At the DFT-r2SCAN level, CoPtIr2Ge2Si6 (Pm) shows a ρ of 8.659 g/cm³, an average nearest-neighbor distance of 2.379 Å, a length of lattice vector a of 7.026 Å, a unit-cell edge length b of 3.941 Å, a c-axis lattice parameter of 7.052 Å and a β (conventional cell) of 110.7 deg.

At the DFT-PBEsol level, Ag2Fe2Rh8AlGa3 (#139) shows a ρ of 10.49 g/cm³, an average nearest-neighbor distance of 2.585 Å, a length of lattice vector a of 5.954 Å, a c-axis lattice parameter of 12.38 Å, an average distance from Al to its 8 nearest neighbors of 2.558 Å and an average distance from Ga to its 8 nearest neighbors of 2.633 Å.

At the DFT-r2SCAN level, In3Ag5 (Amm2) shows a ρ of 9.534 g/cm³, an average nearest-neighbor distance of 2.931 Å, a length of lattice vector a of 4.744 Å, a unit-cell edge length b of 6.137 Å, a c-axis lattice parameter of 10.57 Å and an average distance from Ag to its 12 nearest neighbors of 3.004 Å.

According to r²SCAN+rVV10, TiSnPtSe6 (P312) has a ρ of 6.348 g/cm³, an average nearest-neighbor distance of 2.553 Å, a length of lattice vector a of 6.402 Å, a c-axis lattice parameter of 6.158 Å, an average distance from Sn to its 6 nearest neighbors of 2.695 Å and an average distance from Ti to its 6 nearest neighbors of 2.588 Å.

According to DFT-HSE06, BeZn2Hg2Te5 (#1) has a ρ of 6.590 g/cm³, an average nearest-neighbor distance of 2.589 Å, a length of lattice vector a of 6.208 Å, a unit-cell edge length b of 7.573 Å, a c-axis lattice parameter of 7.589 Å and an average distance from Zn to its 4 nearest neighbors of 2.667 Å.

In the lab, H2HgNBr (Pmma) shows a = 6.761 Å (on the paper's own axes). At the HSE06+D3 level, H2HgNBr (Pmma) shows a ρ of 5.939 g/cm³, an average nearest-neighbor distance of 1.527 Å, a length of lattice vector a of 6.854 Å, a unit-cell edge length b of 4.528 Å, a c-axis lattice parameter of 5.343 Å and an average distance from Br to its 2 nearest neighbors of 2.474 Å.

At the DFT-r2SCAN level, Cs2TaBr4I2 (#139) shows a ρ of 4.867 g/cm³, an average nearest-neighbor distance of 2.926 Å, a length of lattice vector a of 7.930 Å, a c-axis lattice parameter of 11.07 Å and an average nearest-neighbor distance for bromine atoms of 2.567 Å.

According to DFT-r2SCAN, Ni2AlSi3 (#20) has a ρ of 4.898 g/cm³, an average nearest-neighbor distance of 2.375 Å, a length of lattice vector a of 5.461 Å, a unit-cell edge length b of 10.38 Å, a c-axis lattice parameter of 5.470 Å and an average distance from Si to its 4 nearest neighbors of 2.387 Å.

According to DFT-r2SCAN, Mn6SiGe3 (R3m) has a ρ of 6.543 g/cm³, an average nearest-neighbor distance of 2.502 Å, a length of lattice vector a of 5.139 Å, a c-axis lattice parameter of 19.16 Å, an average distance from Ge to its 6 nearest neighbors of 2.535 Å and an average distance from Si to its 6 nearest neighbors of 2.558 Å.

According to DFT-r2SCAN, Cs2NiPdC4N4Br2 (I4/mmm) has a ρ of 3.654 g/cm³, an average nearest-neighbor distance of 1.849 Å, a length of lattice vector a of 7.299 Å, a c-axis lattice parameter of 11.85 Å, an average distance from Ni to its 4 nearest neighbors of 2.017 Å and an average distance from Pd to its 4 nearest neighbors of 1.980 Å.

At the DFT-PBEsol level, Mn2Cr3WB8 (C2) shows a ρ of 7.814 g/cm³, an average nearest-neighbor distance of 1.918 Å, a length of lattice vector a of 4.169 Å, a unit-cell edge length b of 13.11 Å, a c-axis lattice parameter of 4.170 Å and a β (conventional cell) of 90.07 deg.

According to DFT-HSE06, BaHfAsPO8 (#8) has a ρ of 4.905 g/cm³, an average nearest-neighbor distance of 1.733 Å, a length of lattice vector a of 8.651 Å, a unit-cell edge length b of 5.430 Å, a c-axis lattice parameter of 7.932 Å and a β (conventional cell) of 92.62 deg.

At the DFT-r2SCAN level, Y2Zn3 (#63) shows a ρ of 5.796 g/cm³, an average nearest-neighbor distance of 2.745 Å, a length of lattice vector a of 3.672 Å, a unit-cell edge length b of 26.55 Å, a c-axis lattice parameter of 4.396 Å and an average distance from Zn to its 2 nearest neighbors of 2.558 Å.

Measurements on ZnWO4 (P2/c) find a density of 7.87 g/cm³. According to DFT-HSE06, ZnWO4 (#88) has a ρ of 7.506 g/cm³, an average nearest-neighbor distance of 1.838 Å, a length of lattice vector a of 4.820 Å, a c-axis lattice parameter of 11.93 Å and an average distance from Zn to its 8 nearest neighbors of 2.348 Å.

At the DFT-HSE06 level, Ag2HfS2Te (C2/m) shows a ρ of 6.279 g/cm³, an average nearest-neighbor distance of 2.510 Å, a length of lattice vector a of 20.07 Å, a unit-cell edge length b of 3.972 Å, a c-axis lattice parameter of 7.793 Å and a β (conventional cell) of 94.16 deg.

At the DFT-r2SCAN level, VSn2 (#180) shows a ρ of 8.104 g/cm³, an average nearest-neighbor distance of 2.891 Å, a length of lattice vector a of 5.258 Å, a c-axis lattice parameter of 7.405 Å and an average distance from Sn to its 10 nearest neighbors of 2.982 Å.

At the DFT-PBEsol level, Pb2SnSTeSe (#8) shows a ρ of 7.514 g/cm³, an average nearest-neighbor distance of 2.946 Å, a length of lattice vector a of 22.34 Å, a unit-cell edge length b of 4.309 Å, a c-axis lattice parameter of 7.519 Å and a β (conventional cell) of 109.5 deg.

At the DFT-r2SCAN level, Ni10InSn5 (#71) shows a ρ of 9.584 g/cm³, an average nearest-neighbor distance of 2.554 Å, a length of lattice vector a of 6.728 Å, a unit-cell edge length b of 8.119 Å, a c-axis lattice parameter of 8.217 Å and an average distance from In to its 12 nearest neighbors of 2.769 Å.

At the DFT-r2SCAN level, CaAgGa3 (#42) shows a ρ of 5.968 g/cm³, an average nearest-neighbor distance of 2.705 Å and an average distance from Ga to its 5 nearest neighbors of 2.663 Å.

Measurements on SrBPO5 (P3221) find a density of 3.77 g/cm³ (trigonal, experimental density) and a = 6.885 Å (trigonal). According to DFT-HSE06, stillwellite-type SrBPO5 has a ρ of 3.728 g/cm³, an average nearest-neighbor distance of 1.609 Å, a length of lattice vector a of 6.875 Å, a c-axis lattice parameter of 6.836 Å and an average distance from Sr to its 10 nearest neighbors of 2.723 Å.

At the DFT-HSE06 level, ZnCd3Si4As8 (#5) shows a ρ of 4.950 g/cm³, an average nearest-neighbor distance of 2.418 Å, a length of lattice vector a of 8.256 Å, a unit-cell edge length b of 10.96 Å, a c-axis lattice parameter of 8.259 Å and a β (conventional cell) of 90.02 deg.

According to DFT-r2SCAN, Ta3Pd (#223) has a ρ of 15.60 g/cm³, an average nearest-neighbor distance of 2.662 Å, a length of lattice vector a of 5.171 Å and an average distance from Pd to its 12 nearest neighbors of 2.890 Å.

At the DFT-r2SCAN level, Ta4NiPt3Si4 (#215) shows a ρ of 12.02 g/cm³, an average nearest-neighbor distance of 2.470 Å, a length of lattice vector a of 5.892 Å, an average distance from Pt to its 8 nearest neighbors of 2.594 Å and an average distance from Ni to its 8 nearest neighbors of 2.430 Å.

According to DFT-PBEsol, Co2Pt3NiCuAu (#2) has a ρ of 15.96 g/cm³, an average nearest-neighbor distance of 2.532 Å, a length of lattice vector a of 4.565 Å, a unit-cell edge length b of 5.376 Å, a c-axis lattice parameter of 9.546 Å and an average distance from Cu to its 12 nearest neighbors of 2.714 Å.